Calculated properties

With r2SCAN+U, we obtain for Y2W2O7 [C2/m] a ΔE to next VB (same spin) of 0.05 eV.
With r2SCAN+rVV10, we obtain for Ba3GaAs3 [Pnma] a Pugh ratio (K/G) of 1.94, a longitudinal speed of sound of 3.67 km/s, a sound velocity vT (shear mode) of 2.03 km/s, a Debye sound velocity vD of 2.26 km/s, a Debye temperature (ΘD) of 211 K and an amorphous limit of the lattice thermal conductivity of 0.42 W/m-K.
With r2SCAN+rVV10, we obtain for CsRbTl2Te2 [P-3m1] an energy offset between the first and second valence bands of 0.00 eV.
Calculations on LaPdPtAl [P-6m2] with r2SCAN yield a color coordinate L* of 71, an a* of 9, a CIE 1976 b* coordinate of 3 and a chroma (C*ab) of 10.
With r2SCAN, we obtain for Cu3GeS4 [I-42m] a maximum ρλ over the transport axes of 21.6 ×10⁻¹⁶ Ω m².
With r2SCAN, we obtain for the 119Sn Mössbauer spectrum of ScHfCu2Sn2 [P3m1] a mean isomer shift δ with respect to CaSnO3 or SnO2 of 1.54 mm/s.
Calculations on NbRuIrZn [F-43m] with r2SCAN yield a DOS at the Fermi level (SOC included) of 0.06 per eV per atom and a cohesive energy with SOC of 5.58 eV atom⁻¹.
Calculations on Sc4PdZn2Ga [R-3m] with r2SCAN yield a 11 component of the elastic stiffness tensor in Voigt notation of 164 GPa, a 12 component of the elastic stiffness tensor in Voigt notation of 62.1 GPa, a 13 component of the elastic stiffness tensor in Voigt notation of 48.7 GPa, a 33 component of the elastic stiffness tensor in Voigt notation of 179 GPa, a 44 component of the elastic stiffness tensor in Voigt notation of 43.9 GPa and a 14 component of the elastic stiffness tensor in Voigt notation of -19.2 GPa.
With HSE06, we obtain for CsNb4Cl11 [Pmma] a calculated energy band gap of 1.31 eV.
With r2SCAN, we obtain for Sr2ZnRhO6 [I4/m] a Pugh ratio (K/G) of 3.48, a longitudinal speed of sound of 5.83 km/s, a sound velocity vT (shear mode) of 2.66 km/s, a Debye sound velocity vD of 3.00 km/s, a Debye temperature (ΘD) of 387 K and an amorphous limit of the lattice thermal conductivity of 1.2 W/m-K.
Calculations on CoCr3P6Te2O24 [P1] with HSE06 yield a calculated energy band gap of 2.06 eV.
Calculations on Sc2RuAg [P4/mmm] with r2SCAN yield a maximum ρλ over the transport axes of 17.2 ×10⁻¹⁶ Ω m².
Calculations on H9Si3N [P-1] with r2SCAN+rVV10 yield an effective mass mn* for electrons 7° away from [011] of 0.66 m_0, an effective mass mn* for electrons 11° away from [1−11] of 0.69 m_0 and an electron effective mass at 16° from the normal to the bc plane of 0.81 m_0.
Calculations on CaCoSi2O6 pyroxene with r2SCAN+U yield a density-of-states mass of conduction electrons of 37 m_0, an effective DOS Nc (T = 300 K) of 5.6e+21 cm⁻³, an energy difference from the first conduction band to the next with the same spin of 0.00 eV, an effective hole mass of 14 m_0, a hole DOS effective mass of 9.7 m_0 and an effective valence band density of states (300 K) of 7.6e+20 cm⁻³.
Calculations on Mn2Pt3Cu3 [Pmmm] with r2SCAN (remark: metallic, and in good metals electrons carry most of the heat) yield a Pugh ratio (K/G) of 2.44, a longitudinal speed of sound of 4.56 km/s, a sound velocity vT (shear mode) of 2.35 km/s, a Debye sound velocity vD of 2.63 km/s, a Debye temperature (ΘD) of 327 K and an amorphous limit of the lattice thermal conductivity of 0.90 W/m-K.
With r2SCAN, we obtain for Y3MgAgAu2Ga2 [Amm2] (remark: metallic, and in good metals electrons carry most of the heat) a Pugh ratio (K/G) of 2.88, a longitudinal speed of sound of 3.96 km/s, a sound velocity vT (shear mode) of 1.93 km/s, a Debye sound velocity vD of 2.17 km/s, a Debye temperature (ΘD) of 232 K and an amorphous limit of the lattice thermal conductivity of 0.56 W/m-K.
With r2SCAN+rVV10 shifted to the HSE06 gap, we obtain for SbSF [Pnma] a n∞ of 2.66, a clamped-ion dielectric permittivity ε(∞) of 7.10, an index of refraction at 589 nm of 2.93, a long-wavelength Δn of 0.097, a Δn at 589 nm of 0.220 and a photon energy at which the direct absorption coefficient reaches 1 μm⁻¹ of 2.24 eV.
With r2SCAN, we obtain for Ca8AgSn2 [C2/m] a real permittivity ε′ at 633 nm of -1.3 and an imaginary part of the relative permittivity at 633 nm of 13.
With r2SCAN, we obtain for Ba3Rh8B6 [Fmmm] a mean Bader effective charge QB of Ba of 1.22 e, a mean Bader effective charge QB of Rh of -0.36 e and a mean Bader effective charge QB of B of -0.13 e.
With r2SCAN+rVV10, we obtain for GaRhO3 [Cmc2_1] a mean Bader effective charge QB of Ga of 1.92 e, a mean Bader effective charge QB of Rh of 1.38 e and a mean Bader effective charge QB of O of -1.10 e.
Calculations on MgNiIr2 [Cm] with r2SCAN yield a small-sphere absorption in water over the 400–700 nm range of 13 μm²/μm³ and a small-sphere absorption in water over the 700–1350 nm range of 3.7 μm²/μm³.
With r2SCAN, we obtain for LaY2RhAl3Si2 [Amm2] a formation energy from the elements of -0.85 eV atom⁻¹.
Calculations on Ti3VMo [P2_1/m] with r2SCAN yield a V/N of 16.2 Å³/atom.
With HSE06, we obtain for Na2Ta4O11 [R-3c] a calculated smallest valence-to-conduction band separation at the same k-point of 5.18 eV, a calculated energy gap including spin-orbit interaction of 4.91 eV and a calculated minimum vertical band gap in the presence of SOC of 5.13 eV. When it is measured, the smallest direct gap is 4.5 eV (powder, UV-vis diffuse reflectance) and the band gap is 4.1 eV (powder, UV-vis diffuse reflectance).
Calculations on C18H14ClNO2 [P2_1] with r2SCAN+rVV10 yield an effective hole mass parallel to b of 5.6 m_0 and a mh at 2° to [001] of 6.1 m_0.
Calculations on BaFeGa3 [Pm-3m] with r2SCAN yield a color coordinate L* of 77, an a* of 5, a CIE 1976 b* coordinate of -5 and a chroma (C*ab) of 7.
With r2SCAN, we obtain for SbO2(OH) [Fdd2] a V/N of 14.0 Å³/atom.
Calculations on Fe2Ni9Rh [P4/mmm] with r2SCAN with spin–orbit coupling yield a magnetocrystalline anisotropy K of -1.34 MJ/m³, a magnetic anisotropy energy (MAE) of -0.10 meV per magnetic atom and a μ₀M_spin of 1.22 T.
Calculations on cobalt pyroborate [P-1] with r2SCAN+U yield a net magnetization of 0.00 μ_B/atom.
Calculations on gadolinium polonide [P-6m2] with r2SCAN+rVV10 yield an electron occupation of the 5d subshell per gadolinium atom of 2.2, a gadolinium 5d band centre (filled states only, Fermi level at zero) of -2.72 eV, an electron occupation of the 4f subshell per gadolinium atom of 7.0, a gadolinium 4f band centre (filled states only, Fermi level at zero) of -6.46 eV, an electron occupation of the 6p subshell per polonium atom of 4.4 and a polonium 6p band centre (filled states only, Fermi level at zero) of -3.66 eV.
With r2SCAN+rVV10, we obtain for CuVO(SeO3)2 [P2_1/c] a hole DOS effective mass of 19 m_0, an effective valence band density of states (300 K) of 2.1e+21 cm⁻³ and a ΔE to next VB (same spin) of 0.00 eV.
Calculations on Am2Ta2O7 [Fd-3m] with r2SCAN yield a small-sphere absorption in water over the 400–700 nm range of 8.8 μm²/μm³ and a small-sphere absorption in water over the 700–1350 nm range of 15 μm²/μm³.